Computed values

MACE-MPA-0 (machine-learned potential) predicts that a neutral vacancy on the Pb sublattice in cubic intermetallic Li2MgPb (Fm-3m) (32-site supercell, all Δμ = 0 relative to the elemental phases) has a formation energy of 1.62 eV.

DFT (PBEsol) predicts that a C substitutional on N in rhombohedral titanium nitride Ti3N2 (R-3c) (doped with 12.5% carbon) has a N(E) within ~0.4 eV of E_F of 0.541 states/eV per atom.

DFT (PBEsol) gives hexagonal tantalum tungsten nitride TaWN2 (P-6m2) a unit-cell edge length a of 2.886 angstrom and a unit cell dimension c of 5.747 angstrom.

DFT (PBEsol) gives the (11-20) surface plane of trigonal intermetallic AuCuSn2 (P-3m1) (4.3 Å thick film) (remark: doubtful: it includes the strain energy of another functional's geometry) a surface energy γ of 0.80 J/m².

DFT (PBEsol) gives the (110) surface of RhNiAl2 (P4/mmm) (4.1 Å film) a N(E) within ~0.2 eV of E_F of 0.564 states/eV per atom.

MACE-MPA-0 (machine-learned potential) gives L12 Ti3Al an alloy formation energy referenced to the Fm-3m phases of aluminum and titanium of -306.0 meV/atom.

HSE06@PBE gives cinnabar HgTe (P3121) a calculated minimum direct band gap of 0.939 eV. Measurements on HgTe (F-43m) find a band gap of 0 eV (a semimetal, at an unstated temperature).

MACE-MPA-0+D3(BJ) (machine-learned potential) predicts that neutral Se on the W site in hexagonal tungsten molybdenum selenide WMoSe4 (P-6m2) (24-site supercell, all Δμ = 0 relative to the elemental phases) has a formation energy of 3.61 eV.